Simulation summary

Formula; Space group; Case; Method; Remark; Result; observed
theta-aluminum oxide; C2/m; -; HSE06; -; calculated direct band gap 6.759 eV; Al2O3 (sapphire, R-3c): band gap 9.25 eV
H-phase Ti2AlC; -; -; PBE; -; N(E) within ~0.4 eV of E_F 0.399 states/eV per atom; -
ordered TiCl1.5I1.5; Pm; -; PBE+D2; doubtful: it includes the strain energy of another functional's geometry; E_f -1.41 eV/atom; -
ordered PdGe0.5Si0.5(100) surface; Pmn2_1; t_film = 5.2 Å; WC; -; calculated energy band gap 0.00 eV; -
Al3B2P2As3; R3m; C at the P position (next to 1 B), 1 out of 6; PBE; -; "calculated maximum bandgap in the neighbourhood of the Fermi energy 0.693 eV; calculated energy of the lowest unoccupied state relative to the highest occupied state 0.000 eV"; -
Mg2SnS3(010) surface; Immm; t_film = 5.5 Å; PBE; -; calculated energy band gap 2.15 eV; -
wurtzite aluminum antimonide(11-20) surface; P6_3mc; t_film = 13.1 Å; r²SCAN; -; ionization energy 5.14 eV; AlSb (phase not stated): ionisation energy 5.22 eV (photothreshold)
MgIn2TiN4; P-6m2; -; PBEsol; -; conduction-band effective mass 0.81 mₑ; -
PtCu2Al2; -; (001)-oriented slab, t_film ≈ 13 Å, surface ∥ parent {110}_tet, Ni replacing the outermost Cu; PBE; -; N(E) within ~0.2 eV of E_F 0.316 states/eV per atom; -
LiInAsCl(11-20) surface; R3m; t_film = 8.4 Å; HSE06@PBE; -; calculated energy band gap 2.33 eV; -
Ag3Pd; Pm-3m; -; PBE; -; "N(E) within ~0.4 eV of E_F 0.265 states/eV per atom; VRH shear modulus G 33.56 GPa; VRH Young's modulus 91.13 GPa; enthalpy of mixing ΔH_mix with respect to pure Fm-3m silver and Fm-3m palladium -53.15 meV/atom; Poisson's ratio from the Hill-averaged bulk and shear moduli 0.357; polycrystalline longitudinal sound velocity 3.822 km/s"; -
ordered Sn0.125Ge0.25Si0.625; Pm; -; PBE; -; compression modulus 72 GPa; -
Cd3Ag2Hg10Te15; P1; far configuration; MACE-MPA-0 (machine-learned potential); doubtful; E(pair) − E(isolated defects) 0.184 eV; -
Sb2S3; R-3m; Pb substituting for Sb, under -0.5% of biaxial strain in the (0001) plane, 12.5% Pb; PBE+D3(BJ); -; "a 3.863 Å; c-axis lattice parameter 27.16 Å; average distance from the impurity site to the 6 nearest atoms 2.881 Å; change in average atomic volume -0.604 %"; -
CdInGaSe4; I-4; -; PET-OMAD-S+D3(BJ) (machine-learned potential); -; E_f -0.52 eV/atom; -
PbSbO2Br; I4mm; (100) surface, 3.9 Å film; HSE06@PBE; -; calculated energy band gap 3.52 eV; bulk PbSbO2Br (alloy, I4/mmm): band gap 2.67 eV (UV/Vis diffuse reflectance)